TaHoO4 in #15 / hybrid DFT (HSE06) (remark: 4f levels left out) / calculated band gap: 5.72 eV
Bi24Ga7AlO48 in Cm / r2SCANh / calculated band gap: 3.56 eV
LiAgI2 in I-42d / hybrid DFT (HSE06) / calculated band gap: 3.73 eV
AlZn2CuSe4 in #82 / hybrid DFT (HSE06) / calculated band gap: 2.25 eV
IrY3O6 in #148 / DD-r2SCANH with spin-orbit coupling / calculated band gap: 4.54 eV
Ga9As8N in P1 / hybrid DFT (HSE06) / calculated band gap: 0.73 eV
SnBeAg2S4 in #121 / hybrid DFT (HSE06) / calculated band gap: 1.51 eV
zinc-blende CdS / hybrid DFT (HSE06) / calculated band gap: 2.10 eV [experiment: band gap 2.42 eV (sphalerite, 298 K)]
BiAgOTe in #129 / hybrid DFT (HSE06) / calculated band gap: 0.66 eV
Sr6NbO8 in Fm-3m / hybrid DFT (HSE06) / calculated band gap: 1.32 eV
BeCdSi2As4 in I-42m / hybrid DFT (HSE06) / calculated band gap: 0.85 eV
AlTeI in #58 / hybrid DFT (HSE06) / calculated band gap: 3.11 eV
Al11GaAg12Se12S12 in #1 / r2SCANh / calculated band gap: 2.67 eV
β-Ga2Se3 / hybrid DFT (HSE06) / calculated band gap: 2.11 eV [experiment: band gap 1.98 eV (β, 300 K, electrical)]
CrMg2N3 in #36 / hybrid DFT (HSE06) / calculated band gap: 1.74 eV
Nb7CoLi24O28 in #1 / hybrid DFT (HSE06) / calculated band gap: 1.47 eV
SnHgAg2Se2S2 in #5 / G0W0 with spin-orbit coupling / calculated band gap: 0.54 eV
Cd4GeS6 in #9 / DFT (r2SCAN) / calculated band gap: 1.86 eV [experiment: band gap 2.49 eV (single crystal, direct, photocurrent quantum yield spectra)]
Sr4Mo3O10 in I4/mmm / DFT (r2SCAN) / calculated band gap: 0.00 eV
Cu2CdSiSe3S in Cm / hybrid DFT (HSE06) / calculated band gap: 1.69 eV
β-AlAgO2 / hybrid DFT (HSE06) / calculated band gap: 2.40 eV [experiment: band gap 2.83 eV]
La12NbSb3O28 in C2/m / r2SCANh / calculated band gap: 4.77 eV
K16Na16Te16SeO47 in #1 / DFT (r2SCAN) / calculated band gap: 3.62 eV
sulvanite-type TaCu3Se4 / hybrid DFT (HSE06) / calculated band gap: 2.44 eV [experiment: band gap 2.35 eV]
IrMo2Ti8 in #12 / DFT (r2SCAN) / calculated band gap: 0.00 eV
Rh8CuK7Rb16Cl48 in #8 / DFT (PBEsol) / calculated band gap: 1.16 eV
AlDy2S in #63 / r2SCANh (remark: 4f levels left out) / calculated band gap: 0.00 eV
VNb7Si8O32 in #8 / DFT (r2SCAN) / calculated band gap: 0.09 eV
Gd2Sn2O7 in Fd-3m / hybrid DFT (HSE06) / calculated band gap: 4.53 eV [experiment: band gap 4.9 eV (experimental value quoted from Pei et al.)]
Tm2C3N6 in #12 / hybrid DFT (HSE06) (remark: 4f levels left out) / calculated band gap: 3.58 eV
GaCsP in #12 / hybrid DFT (HSE06) / calculated band gap: 0.00 eV
GaB15Se16 in #8 / hybrid DFT (HSE06) / calculated band gap: 2.63 eV